Calculated properties

Cu9InSn2 in P-6m2
functional: DFT-LDA
DOS near E_F (about ±0.4 eV): 0.348 states/eV per atom

monoclinic Ba3Sr3Pb2SbGe3 in C2, +1% biaxial strain in the (010) plane
functional: r²SCAN
DOS near E_F (about ±0.4 eV): 0.499 states/eV per atom
E_strain: 1.588 meV/atom
mean in-plane normal stress in the tension-positive convention: 0.689 GPa

Y2Ru2O7 in Fd-3m, -1% biaxial strain in the (001) plane
functional: optPBE-vdW
DOS near E_F (about ±0.4 eV): 0.735 states/eV per atom
spin polarisation of the electronic states near the Fermi level: -13.70 %
maximum local spin moment: 0.328 μ_B
experimental value: unstrained Y2Ru2O7 (cubic pyrochlore, Fd-3m): ordered moment 1.36 μB (for Ru, neutron powder diffraction)

orthorhombic UAu2 in Cmmm
functional: r²SCAN
DOS near E_F (about ±0.4 eV): 0.879 states/eV per atom
maximum local spin moment: 2.610 μ_B
experimental value: UAu2 (P6/mmm): ordered moment 1 μB (for U, 2 K, magnetometry and neutron diffraction)

trigonal VMo2Si3C6 in P3m1, +1% uniaxial strain along [1-100]
functional: HSE
DOS near E_F (about ±0.4 eV): 0.203 states/eV per atom

orthorhombic La3Pd4Si4 in Immm
functional: r²SCAN
DOS near E_F (about ±0.4 eV): 0.626 states/eV per atom

Pt2Ni3TiAl6 in Amm2
functional: MS-B86bl
DOS near E_F (about ±0.4 eV): 0.450 states/eV per atom

monoclinic Mg2Ni10As3P in C2, +3% biaxial strain in the (010) plane
functional: SCAN+rVV10
DOS near E_F (about ±0.4 eV): 0.609 states/eV per atom

cubic Mo12IrPt3 in Fm-3
functional: GGA-PBEsol
DOS near E_F (about ±0.4 eV): 1.021 states/eV per atom

tetragonal VMoF6 in P4/mmm, P4/mmm order with 67% unlike pairs
functional: r²SCAN
DOS near E_F (about ±0.4 eV): 0.430 states/eV per atom
spin polarisation of the electronic states near the Fermi level: 100 %
maximum local spin moment: 2.341 μ_B

Cu4CdSnS6 in P2/m
functional: HSE12s
DOS near E_F (about ±0.4 eV): 0.250 states/eV per atom

triclinic Co2Cu2Ni in P-1
functional: GGA-PBEsol
DOS near E_F (about ±0.4 eV): 0.994 states/eV per atom
spin polarisation of the electronic states near the Fermi level: -62.53 %
maximum local spin moment: 1.659 μ_B

orthorhombic AgSn2InTe4 in Cmmm
functional: r²SCAN
DOS near E_F (about ±0.4 eV): 0.283 states/eV per atom
energy relative to the ordered P2/m structure: -4.519 meV/atom

tetragonal BaCaCuZn4Ge3 in P-4m2, -1.5% biaxial strain in the (001) plane
functional: r²SCAN
DOS near E_F (about ±0.4 eV): 0.291 states/eV per atom
E_strain: 2.468 meV/atom
mean in-plane normal stress in the tension-positive convention: -1.565 GPa

orthorhombic V11Fe in Immm
functional: GGA-PBEsol
DOS near E_F (about ±0.4 eV): 1.331 states/eV per atom
polycrystalline shear modulus in the Voigt-Reuss-Hill approximation: 45.44 GPa
Hill Young's modulus E_H: 127.0 GPa
Poisson's ratio from the Hill-averaged bulk and shear moduli: 0.398
polycrystalline longitudinal elastic wave velocity v_l: 6.292 km s⁻¹
aggregate shear-wave velocity V_S: 2.591 km s⁻¹

CoNiCl6 in R3m
functional: rev-vdW-DF2
remark: doubtful: the average over energy may be far from the value at the Fermi level itself, and can even change the other way
DOS near E_F (about ±0.4 eV): 0.558 states/eV per atom